## cristobalite-type boron phosphate (I-4, No. 82), on the r2SCAN structure
r²SCANh results
calculated band gap E_g: 9.23 eV

## In4(P2S6)3 (P2_1/c, No. 14)
r²SCAN0 results
calculated band gap E_g: 3.53 eV

## olivine-type cadmium orthogermanate
r²SCAN0 results
calculated band gap E_g: 3.98 eV
measured: band gap = 3.15 eV (powder, photoelectrolysis spectra)

## Ba5(BO3)3F (Pnma, No. 62), on the r2SCAN structure
r²SCANh results
calculated band gap E_g: 5.45 eV
measured: optical gap = 5.3 eV (orthorhombic, Sr5(BO3)3F type, single crystal, 300 K, optical absorption)

## magnesium plumbide (Fm-3m, No. 225), on the r2SCAN structure
QSGW with the vertex results
calculated band gap E_g: 0.10 eV

## La2Zr2O7 (Fd-3m)
r²SCAN+D4 results
calculated band gap E_g: 4.56 eV

## CsYHgSe3 (Cmcm, No. 63)
r²SCAN+D3 results
calculated band gap E_g: 1.88 eV
measured: optical gap = 2.54 eV (orthorhombic, single crystal, (001) face)

## wolframite indium tantalate (P2/c, No. 13), on the r2SCAN structure
r²SCANh results
calculated band gap E_g: 5.13 eV

## K3NaSn3Se8 (P4/nbm), on the r2SCAN+rVV10 structure
PBEsol-1/2 results
calculated band gap E_g: 2.09 eV
measured: K3NaSn3Se8 (tetragonal): band gap = 2.2 eV

## Ag2In2GeSe6 (Cc, No. 9)
vdW-DF3-opt2 results
calculated band gap E_g: 0.24 eV
measured: band gap = 1.62 eV (100 K, optical absorption edge)

## CsTmZnTe3 (Cmcm), on the r2SCAN+rVV10 structure
DFT-HSE06 results
remark: 4f levels left out
calculated band gap E_g: 2.06 eV

## ErAG (erbium aluminum garnet)
DFT-r2SCAN results
remark: 4f levels left out
calculated band gap E_g: 5.33 eV

## gamma-CuBr (F-43m), on the r2SCAN structure
PBE0 results
calculated band gap E_g: 2.88 eV
measured: band gap = 2.94 eV (298 K)

## orthorhombic iodine, on the r2SCAN+rVV10 structure
G0W0 from r²SCAN results
calculated band gap E_g: 1.93 eV
measured: band gap = 1.25 eV

## beta-ferrous sulfate
HSEsol results
calculated band gap E_g: 3.82 eV

## EuO (Fm-3m)
PBE0 results
calculated band gap E_g: 0.89 eV
measured: optical gap = 1.12 eV (rock salt, 4f-5d absorption edge)

## antifluorite Na2Se (Fm-3m), on the r2SCAN+rVV10 structure
G0W0 from PBE results
calculated band gap E_g: 3.84 eV

## FeSi-type osmium monosilicide, on the r2SCAN structure
HISS results
calculated band gap E_g: 1.44 eV
measured: band gap = 0.34 eV (direct)

## LiGaS2 (Pna21)
PBE0 results
calculated band gap E_g: 4.94 eV
measured: band gap = 4.15 eV (orthorhombic Pna21, single crystal, optical absorption)

## SrBi2O6 (P-31m, No. 162), on the r2SCAN structure
evGW0 results
calculated band gap E_g: 3.33 eV
measured: optical gap = 2.0 eV (diffuse reflectance)

## B1 lithium bromide
HSE06+D3 results
calculated band gap E_g: 6.60 eV
measured: band gap = 7.6 eV (rock salt, mostly low-temperature values)

## GaMo4S8 (F-43m)
rVV10 results
calculated band gap E_g: 0.00 eV

## delta-Y2S3 (P21/m), on the r2SCAN structure
r²SCANh results
calculated band gap E_g: 2.45 eV
measured: band gap = 2.58 eV (monoclinic)

## ferroselite (iron diselenide)
B3LYP results
calculated band gap E_g: 2.38 eV
measured: band gap = 0.9 eV